Compound  Symmetry  Case  Method  Remark  Result  lab value
FeB  Cmcm, no. 63  -  DFT-PBEsol  doubtful  cell length a 2.835 angstrom  a = 2.951, b = 7.564, c = 2.953 Å (powder, X-ray diffraction, on the paper's own axes)
Mg₄CuZn  I422, no. 97  (100) slab, 6.5 Å film  DFT-PBEsol  -  γ_surf 1.0 J/m²  -
FeRhCoGa  F4̄3m, no. 216  -  DFT (r2SCAN)  -  enthalpy of formation -0.4 eV/atom  -
Ca₂Ag  I4/mmm, no. 139  (100) slab, 3.7 Å film  DFT-PBEsol  -  γ_surf 0.8 J/m²  -